The (100) surface of SiGeO4 in P21 (4.4 Å film) was studied in GGA-PBEsol, where its surface energy equals 0.5 J/m2. Within SevenNet-l3i5 (machine-learned potential), substitutional chlorine on the nitrogen site in TiN in I4/mmm (-1% (001) epitaxial strain, dopant fraction 1/16) is found to have an energy of substitution of 4.3 eV. Ga2PSb in P3m1 was studied in PET-OMAD-S (machine-learned potential), where its enthalpy of formation equals -0.2 eV per atom. Within SCAN, neutral antisite yttrium on the niobium sublattice (6-fold site) in YScNb2O8 in P2 (24-atom supercell) is found to have a total spin moment ms of the cell of 2 μ_B and a largest local magnetic moment (spin contribution) of 0.300 μ_B. Ge3Si2C3 in P3m1 was studied in SevenNet-l3i5 (machine-learned potential), where its volume equals 14 Å³/atom. Within PBE+D4, an atomically thin sheet of LiC12 in P6/mmm (number of layers: 2) is found to have a work function of 3.4 eV. Within GGA-PBEsol, the (110) surface of RuO2 in I41/amd (6.7 Å film) is found to have a surface energy of 1.7 J/m2. TaWMo2 in P2/m was studied in EAM (force field), where its K0 equals 261 GPa. As measured, InSe (layered, R3m) has an electron affinity of 4.45 eV (few layers). Within HSE06@PBE, an atomically thin sheet of monoclinic InSe in C2/m (number of layers: 2) is found to have a conduction band minimum below the vacuum level of 3.8 eV. An atomically thin sheet of Sn3SSe5 in Cm (number of layers: 4) was studied in r2SCAN+D3(BJ) (remark: doubtful), where its electron band mass equals 0.37 mₑ. Within r2SCAN+D3(BJ), an atomically thin sheet of Hf2TiSe6 in C2/m (layer number N = 1) is found to have an enthalpy of formation of -1.4 eV per atom. The (001) surface of CsBSe3 in P21/c (t_film = 12.2 Å) was studied in HSE06@PBE, where its IP equals 5.1 eV. Within PBE+D3(BJ), a neutral zinc monovacancy (site 1 of 4) in MgZn2O3 in P1 (24-atom supercell) is found to have a total spin moment ms of the cell of 2 μ_B and a largest local magnetic moment (spin contribution) of 0.443 μ_B. Within PBE+D3(BJ), YGaSe3 in P3m1 is found to have a volume of 26 Å³/atom. Within r²SCAN, the (001) surface of AgCu in C2/m (t_film = 4.3 Å) (remark: doubtful) is found to have a work function of 4.5 eV. Within GGA-PBE, the (10-10) surface of FeSe in P63mc (10.1 Å film) (remark: not the ground state) is found to have a mean density of states in a window of roughly ±0.2 eV centred on EF of 0.691 states/eV per atom, a spin polarisation of the electronic states near the Fermi level of 5.16 % and a largest local magnetic moment (spin contribution) of 2.398 μ_B. A neutral Hf vacancy in Cs2HfCl6 in Fm-3m (36-atom cell) was studied in GGA-PBE, where its total spin moment ms of the cell equals 4 μ_B and its largest local magnetic moment (spin contribution) equals 0.796 μ_B. A sheet of Hf4ZrS10 in C2/m (1 layer) was studied in r2SCAN+rVV10, where its IP equals 6.7 eV. hcp Pb in P63/mmc was studied in GGA-PBE, where its mean density of states in a window of roughly ±0.2 eV centred on EF equals 0.579 states/eV per atom. CuPdSn8 in C222 was studied in GGA-PBE (remark: doubtful: it includes the strain energy of another functional's geometry), where its enthalpy of formation equals -0.1 eV per atom. When InAs (wurtzite, P63mc) is measured, the band gap is 0.48 eV (nanostructure, 10 K, polarized photocurrent spectroscopy). wurtzite InAs was studied in LAK, where its computed band gap equals 0.6 eV. KO4Br in I41/a was studied in SevenNet-l3i5 (machine-learned potential), where its lowest optical phonon frequency at Γ (imaginary shown as negative) equals 64.27 1/cm. Within r²SCAN, W3VO8 in Cm (remark: doubtful: it includes the strain energy of another functional's geometry) is found to have an enthalpy of formation of -2.0 eV per atom. The (010) surface of Li2MnO2F in Cc (t_film = 4.4 Å) was studied in GGA-PBEsol, where its surface energy equals 1.3 J/m2.